Computed values

Ca$_2$ZrO$_4$ [Pbam] by r2SCAN+rVV10 -> calculated density 4.26 g/cm3, formation energy ΔE$_{cp}$ relative to the most competing phases -6 meV per atom, energy of cohesion 6.67 eV/atom
ZrSeS [P2$_1$/m] by r2SCAN+rVV10 -> volume per atom 24 Å³/atom
C14 Laves phase ZrFe$_2$ by r2SCAN meta-GGA -> modulus of rigidity (G) 82 GPa, Young's modulus 205 GPa; vs measured: ZrFe2 (C15 Laves, Fd-3m): shear modulus = 75.6 GPa (polycrystal, corrected for porosity, ultrasonic pulse-echo); ZrFe2 (Fd-3m): Young's modulus = 186 GPa (polycrystal, sound velocities)
Sc$_3$ZnGa$_2$ [P-3m1], (01-11) face by r2SCAN meta-GGA -> WF 3.8 eV
La$_6$TcO$_{12}$ [R-3] by r2SCAN meta-GGA -> volume per atom 16 Å³/atom
Na2NiH5 [P4/mmm] by r2SCAN meta-GGA -> modulus of rigidity (G) 21 GPa, Young's modulus 51 GPa
AgAsSe [Pnma] by r2SCAN meta-GGA -> compression modulus 49 GPa
chalcopyrite MgGeP$_2$ by DFT-LDA -> computed E$_g$ 1.2 eV; vs measured: MgGeP2 (sphalerite, F-43m): band gap = 2.0 eV
perovskite InCrO$_3$ by r2SCAN+U -> net magnetic moment μ 0.0 Bohr magnetons per atom
KSbS$_2$ [C2/c], (001) face by r2SCAN+rVV10 -> surface energy γ 0.3 J/m²
Zr$_2$TcAl$_3$ [P6$_3$/mmc], (20-21) face by r2SCAN meta-GGA -> surface energy γ 2.0 J/m²
Hf$_4$NbC$_5$ [R-3m] by r2SCAN meta-GGA -> net magnetic moment μ 0.0 Bohr magnetons per atom